According to GGA-PBEsol, AuTa (space group Cmcm, no. 63) has a shear sound speed (polycrystalline) of 1.791 km s⁻¹ and a Θ_D (elastic) of 233.6 K.
At the PET-MAD-S 1.6 (machine-learned potential) level, Zr4Ti3VAs4 (space group C2/m) shows a shear sound speed (polycrystalline) of 2.957 km s⁻¹ and a Θ_D (elastic) of 378.1 K.
At the GGA-PBEsol level, Al2AsInP2 (space group P3m1, no. 156) shows a shear sound speed (polycrystalline) of 3.187 km s⁻¹ and a Θ_D (elastic) of 372.9 K.
At the PET-OMAD-S (machine-learned potential) level, As2Ca2PSr (space group Amm2, no. 38) shows a shear sound speed (polycrystalline) of 2.719 km s⁻¹ and a Θ_D (elastic) of 303.0 K.
At the GGA-PBEsol level, ordered Hf0.75Zr0.25O2 (space group P1, no. 1) shows a shear sound speed (polycrystalline) of 3.284 km s⁻¹ and a Θ_D (elastic) of 483.1 K.
At the rigid-ion Morse (force field) level, Mg2Zr3TiO10 (space group Cm) shows a shear sound speed (polycrystalline) of 4.153 km s⁻¹ and a Θ_D (elastic) of 583.5 K.
According to MACE-MPA-0+D3(BJ) (machine-learned potential), Cd3Mg2O6Zn (space group P1, no. 1) has a shear sound speed (polycrystalline) of 2.250 km s⁻¹ and a Θ_D (elastic) of 313.0 K.
At the HSE06 level, AlCo3GaSr (space group P63/mmc, no. 194) (remark: doubtful) shows a shear sound speed (polycrystalline) of 2.800 km s⁻¹ and a Θ_D (elastic) of 354.4 K.
At the PET-OMAD-S (machine-learned potential) level, gallium nitride (GaN) (space group P42/mnm, no. 136) shows a shear sound speed (polycrystalline) of 3.779 km s⁻¹ and a Θ_D (elastic) of 549.4 K. Experimentally, GaN (P63mc) has a transverse speed of sound of 4.44 km/s (from the single-crystal elastic constants). Experimentally, GaN (wurtzite, P63mc) has a Debye temperature of 600 K.
At the GGA-PBEsol level, CaMg3Te4 (space group Pm-3m) shows a shear sound speed (polycrystalline) of 2.494 km s⁻¹ and a Θ_D (elastic) of 273.4 K.
According to GGA-PBEsol, Na3SbS2Se2 (space group Fmm2) has a shear sound speed (polycrystalline) of 1.663 km s⁻¹ and a Θ_D (elastic) of 191.2 K.
At the GGA-PBEsol level, CoMnZn4 (space group P4/mmm, no. 123) shows a shear sound speed (polycrystalline) of 2.504 km s⁻¹ and a Θ_D (elastic) of 359.1 K.